DFT results

tetragonal BiOBr in P4/nmm, (001) in-plane biaxial strain of -4.5%; mTASK (remark: doubtful); harmonic mean of the directional hole effective masses: 1.355 mₑ
cubic perovskite MnTlF3, ε_[001] = -2%, uniaxial; DFT-PBEsol (remark: doubtful); harmonic mean of the directional hole effective masses: 2.752 mₑ
Au3AgIn3Sb2 in I-4m2, -2% biaxial strain in the (110) plane; DFT-r2SCAN; mean density of states in a window of roughly ±0.2 eV centred on E_F: 0.269 states/eV per atom; avg. in-plane stress (+ = tension): -1.326 GPa
hexagonal Ga3Pd2RhY3 in P-62m, in the Sc3RhPd2Ga3 lattice; DFT-HSE06; calculated bandgap energy: 0.00 eV
nevskite (BiSe), ε_[1-100] = -0.75%, uniaxial; r2SCAN+D3(BJ); lattice parameter along the a axis: 4.193 Å; unit-cell parameter c: 23.45 Å; calculated density: 7.990 g/cm3; ⟨d_NN⟩: 2.916 Å; d_min(Se–first shell): 2.850 Å; longest Se–neighbour distance in the first coordination sphere: 3.094 Å [experimental value: unstrained BiSe (P-3m1): a = 5.99 Å (298 K); unstrained BiSe (hexagonal, P-3m1): density = 8.4 g/cm³]
Cs2Te3 in Cmc21, -1% uniaxial strain along [100]; AM05; calculated lowest direct bandgap: 0.698 eV
orthorhombic NiV in Amm2; r2SCAN+rVV10; formation energy from the elements: -0.10 eV/atom
orthorhombic SiCl2F3I in Cmce, pressure: 2 GPa; DFT (LDA); harmonic mean of the directional hole effective masses: 1.109 mₑ
trigonal Ga3Al3N5As in P3m1; HLE17; mean density of states in a window of roughly ±0.4 eV centred on E_F: 0.092 states/eV per atom
MgYCu2 in P63/mmc, at 10 GPa; MGGAC; calculated bandgap energy: 0.00 eV
cubic TaKO3, (110) in-plane biaxial strain of -1%; DFT-HSE06; calculated bandgap energy: 3.51 eV [experimental value: unstrained TaKO3 (perovskite, Pm-3m): band gap = 3.5 eV (approximate)]
CdZn4O5 in Immm; MACE-MPA-0 (machine-learned potential); formation energy from the elements: -1.34 eV/atom
rhombohedral Ga2B3NP4 in R3m; revTPSS; calculated bandgap energy: 0.00 eV
tetragonal HgIrBa2N in P4/mmm; MACE-MPA-0 (machine-learned potential); lowest Γ-point phonon frequency excluding acoustic modes (imaginary reported as negative): 14.70 cm^-1
orthorhombic Al2Ru3Si in Cmmm, (100) in-plane biaxial strain of +3%; PBEsol+DMFT; long-time d-shell moment in the paramagnet (maximum over sites): 0.107 Bohr magnetons; instantaneous d-shell moment (maximum over sites): 1.421 Bohr magnetons; QP mass enhancement: 1.160
orthorhombic FeLuSi in Pnma; r2SCAN+SOC; mean density of states in a window of roughly ±0.4 eV centred on E_F: 0.923 states/eV per atom
CaScMn2Ge2 in P-3m1, spins up-up-down; DFT-r2SCAN; calculated bandgap energy: 0.00 eV
tetragonal SnNiCo2 in P4/mmm, in the Pd2NiSn lattice; DFT (LDA) (remark: without LO-TO splitting); maximum zone-center phonon frequency (no LO-TO splitting): 184 cm^-1
orthorhombic Ce2O2Cl5 in Cmmm, (010) in-plane biaxial strain of -1.5%; DFT-PBEsol; energy difference ΔE with respect to the unstrained lattice: 4.960 meV/atom; avg. in-plane stress (+ = tension): -2.260 GPa
orthorhombic GaAlNi3Ta in Pmma; SG4 (remark: doubtful: it includes the strain energy of another functional's geometry); E − E(Pmmm ordering): 0.895 meV/atom
trigonal ordered AlTe0.5Se0.5 in P3m1; PET-OMat-S+D3(BJ) (machine-learned potential); bulk elastic modulus: 28 GPa
orthorhombic Pt14VNb in Imm2; DFT-PBEsol; mean density of states in a window of roughly ±0.4 eV centred on E_F: 1.212 states/eV per atom; spin polarisation in the vicinity of the Fermi level: 6.29 %; largest atomic spin magnetic moment: 0.556 Bohr magnetons
MgO in R3m; DFT-PBEsol; volume: 11.9 Å³ per atom [experimental value: MgO (Fm-3m): volume = 9.28 Å³/atom (77 K, diffraction)]
WAlO4 in Cmmm, +1.5% uniaxial strain along [010]; r2SCAN-L; mean density of states in a window of roughly ±0.2 eV centred on E_F: 0.179 states/eV per atom
orthorhombic MnAg2BaSe4 in I222, in the BaAg2MnS4 lattice; DFT-PBEsol; net spin moment: 0.40 μ_B/atom
Cd3Zn3S2Se4 in P3m1; mBJ; calculated bandgap energy: 2.17 eV
Co2AgAl4 in R-3m, spins alternating (11-20) planes; DFT-r2SCAN; calculated bandgap energy: 0.00 eV
monoclinic AuV2 in C2/m; DFT (LDA); mean density of states in a window of roughly ±0.2 eV centred on E_F: 1.009 states/eV per atom
hcp Hf in P63/mmc; DFT-PBEsol; lowest Γ-point phonon frequency excluding acoustic modes (imaginary reported as negative): 78.40 cm^-1
trigonal ZnCdSr2O2Se2 in P3m1; MACE-MPA-0 (machine-learned potential); lowest Γ-point phonon frequency excluding acoustic modes (imaginary reported as negative): 37.79 cm^-1
Al3P2As in P3m1; optB88-vdW; average electron effective mass: 0.33 mₑ
In2Al4As5Bi in P3m1, -2.25% biaxial strain in the (0001) plane; AM05; volume: 25.3 Å³ per atom